{"formula": "tetragonal HfNi₄Zn₂Ge", "sg": "P4/mmm", "xc": "r2SCAN", "bulk modulus [GPa]": 169}
{"formula": "tetragonal sulfur dioxide (SO₂)", "sg": "I4₁/amd", "xc": "rev-vdW-DF2", "relative total energy (Aea2 phase taken as zero) [meV atom⁻¹]": 1039}
{"formula": "tetragonal Zr₂MnIr₂CoAl₂", "sg": "P4̄m2", "xc": "MACE-MPA-0 (machine-learned potential)", "bulk modulus [GPa]": 171}
{"formula": "tetragonal Fe₆CoMn₂Ni₃", "sg": "P4mm", "xc": "r2SCAN", "net magnetic moment μ [Bohr magnetons per atom]": 2.14}
{"formula": "trigonal Cd₅MgSe₄Te₂", "sg": "P3m1", "case": "+1.6% strain along [112̄0], no Poisson relaxation", "xc": "r2SCAN", "calculated minimum direct energy gap [eV]": 0.637}
{"formula": "hexagonal MgNi₂Te₃", "sg": "P6₃22", "case": "ε_biax = -0.8% in the (0001) plane", "xc": "HISS", "calculated band gap [eV]": 0.00}
{"formula": "tetragonal Fe₇Co₃PdNi₃", "sg": "P4mm", "case": "+3.6% shear, axes [001] and [100]", "xc": "BEEF-vdW", "N(E) within ~0.4 eV of EF [states/eV per atom]": 0.905, "degree of spin polarisation around EF [%]": -59.46, "maximum spin magnetic moment on a single atom [μ_B]": 2.764}
{"formula": "rhombohedral RuYF₆", "sg": "R3̄m", "xc": "PBEsol", "lowest ω_opt(Γ) (< 0 if imaginary) [cm-1]": -98.11}
{"formula": "AlBN2", "sg": "Pmm2", "case": "at 2 GPa", "xc": "r²SCAN+rVV10", "electron effective mass m* [mₑ]": 0.48}
{"formula": "triclinic C₁₀H₁₆O₅", "sg": "P1", "xc": "rVV10", "volume [Å³/atom]": 8.1, "measured": "volume 8.60 Å³/atom (200 K, diffraction)"}
{"formula": "C6H20Cl2N2O10", "sg": "C2/c", "case": "at 1.5 GPa", "xc": "HSE06+D3(BJ)", "calculated band gap [eV]": 7.81}
{"formula": "rhombohedral In₇Bi₃As₂Sb₂", "sg": "R3m", "xc": "WC", "remark": "doubtful: it includes the strain energy of another functional's geometry", "formation energy per atom [eV/atom]": -0.03}